First-principles data

compound & symmetry & measured & theory & result \\
\hline
TiMoN$_{4}$H$_{2}$ & Pm & - & HSE06 & computed least direct gap 1.91 eV \\
cobalt aluminum oxide Co$_{3}$Al$_{5}$O$_{12}$ & R3 & - & HSE06 & computed least direct gap 4.19 eV \\
NiSb$_{2}$O$_{6}$ & P4$_{2}$/mnm & NiSb2O6 (tetragonal trirutile, P42/mnm): band gap 3.2 eV (powder, nanostructure, UV-vis absorption) & HSE06 & computed least direct gap 2.97 eV; density 6.62 g/cm³; energy above competing phases -171 meV/atom \\
lithium copper niobium sulfide LiCu$_{2}$NbS$_{4}$ & P3$_{1}$ & - & HSE06 & computed least direct gap 2.96 eV \\
ThTe$_{3}$O$_{8}$ & Ia$\bar{3}$ & - & HSE06 & computed least direct gap 5.36 eV; density 5.66 g/cm³; energy above competing phases 46 meV/atom \\
TaMoTe$_{3}$I & Pmmn & - & r2SCAN+rVV10 & computed least direct gap 0.91 eV \\
Sr$_{4}$Zr$_{2}$TiO$_{8}$Se$_{2}$ & Pc & - & HSE06 & computed least direct gap 2.74 eV; computed band gap with spin-orbit coupling 2.58 eV \\
Ge$_{7}$Se$_{12}$Cl$_{4}$ & P$\bar{4}$ & - & HSE06 & computed least direct gap 2.77 eV \\